Co5Nb4Sb5 (No. 82), titanium on the niobium site, 1 out of 8
functional: BLYP
remark: doubtful
net spin magnetisation per cell: 0.405 μ_B
maximum spin magnetic moment on a single atom: 0.041 μ_B

HfTl2Se3 (No. 11)
functional: rVV10
V/N: 28.9 Å^3/atom
observed: volume = 27.78 Å³/atom (296 K, diffraction)

La2NiGa6 (Fm-3m), (111) surface, 15.3 Å film
functional: r²SCAN
electron work function: 3.90 eV

BaClBr (No. 62), neutral antisite chlorine on the bromine sublattice, calculated in a cell of 24 atoms
functional: r2SCAN+D4
computed largest gap near E_F: 5.386 eV
computed energy of the lowest unoccupied state relative to the highest occupied state: 5.386 eV